Simulation summary

AgNaClBr (#160), (11-20) face, 8.1 Å film | LDA | electron affinity: 3.30 eV
Si3GeSn2 (#156), (11-20) face, 4.2 Å film, hydrogen-capped | PBE | valence band maximum below the vacuum level: 5.05 eV
Nb5Te4 (I4/m), (001) surface, 3.6 Å film | PBE | DOS within ~0.2 eV of EF: 0.705 states/eV per atom
rock-salt ZnO (Fm-3m), (110) surface, 12.1 Å film | r2SCAN | valence band maximum below the vacuum level: 5.28 eV; vs expt.: ZnO (P63mc): ionisation energy = 7.7 eV (hole-blocking layer, quoted as HOMO level)
Al5Cu2Ni2Pt (#156), (11-20) face, 7.9 Å film | LDA | electron work function: 4.77 eV
CoPtCu6 (P4/mmm) | PBE | largest single-site spin moment (m_max): 1.529 Bohr magnetons
rutile (TiO2), (100) face, 13.9 Å film | HSE06 | electron affinity: 4.93 eV; vs expt.: TiO2 (rutile, P42/mnm): electron affinity = 4 eV
wurtzite InAs (#186), (10-10) face, 14.9 Å film | SevenNet-l3i5 (machine-learned potential) | γ_surf: 0.42 J/m²; vs expt.: InAs (F-43m): surface energy = 0.43 J/m² (single crystal, (110) face, indentation)
In2AlGa3N6 (Cm) | PET-OMAD-S (machine-learned potential) | arithmetic mean of the Voigt and Reuss shear moduli: 80.28 GPa | modulus of elasticity (Hill average): 206.8 GPa | maximum phonon frequency at Γ (simulation cell): 673.3 cm-1 | enthalpy of mixing ΔH_mix from the Cm end members InAl2N3 and InGa2N3: 2.427 meV atom⁻¹ | Poisson's ratio (Hill): 0.288 | HV (empirical estimate): 12.12 GPa
chalcopyrite SnZnSb2, (110) face, 8.9 Å film | PBEsol | valence band maximum below the vacuum level: 4.51 eV
delta-HfN | AM05 | cell volume per atom: 11.4 Å^3/atom; vs expt.: volume = 11.53 Å³/atom (diffraction)
SnSi7GeC7 (R3m) | RPBE (remark: doubtful: it includes the strain energy of another functional's geometry) | formation energy per atom: 0.25 eV per atom
Al2AsP (#156), neutral Vac_Al defect (next to 3 As and 1 P), 36-atom cell, from the pure elements | PBE+D3(BJ) (remark: doubtful: it includes the strain energy of another functional's geometry) | formation energy: 4.18 eV
MoW2TaSe8 (#25), neutral W_Se defect (site 1 of 4), 24-atom cell | GFN1-xTB (tight binding) | DOS within ~0.4 eV of EF: 0.152 states/eV per atom
SnGe5Si2 (P3m1) | vdW-DF-cx | DOS within ~0.4 eV of EF: 0.076 states/eV per atom
CoTiF6 (Fm-3m), neutral F vacancy, 32-atom cell | r2SCAN+rVV10 (remark: not the ground state) | DOS within ~0.4 eV of EF: 0.364 states/eV per atom | degree of spin polarisation around EF: -62.26 % | net spin magnetisation per cell: 11 Bohr magnetons | largest single-site spin moment (m_max): 2.539 Bohr magnetons
3R-MoS2 (R3m), sheet, 1 layer | LDA | electron affinity: 4.30 eV; vs expt.: MoS2 (P63/mmc): electron affinity = 4 eV
In2SeS (R3m), As substituting for S (site 1 of 2), 1 in 8 | r2SCAN+D3(BJ) | substitutional energy: 1.95 eV
Ge3N4, (0001) surface slab, about 8 Å thick, with As for the outermost N | PBEsol | electron affinity: 4.67 eV
CoPtNi (Imm2), (010) surface, 9.1 Å film | PBE | γ_surf: 2.23 J/m²
HfSi (#194), (10-10) face, 6.5 Å film | WC | DOS within ~0.2 eV of EF: 0.320 states/eV per atom
Cs3BrI2 (#65) | PBE0@PBE | theoretical min. direct gap: 5.735 eV
eitelite MgNa2C2O6, Pb_Na defect, 1 in 8 | vdW-DF-C09 | theoretical largest gap near EF: 2.553 eV | theoretical energy separation between the highest filled and lowest empty states: 0.440 eV
CsKSnCl6 (F-43m), (110) surface, 11.2 Å film | PBE | valence band maximum below the vacuum level: 7.24 eV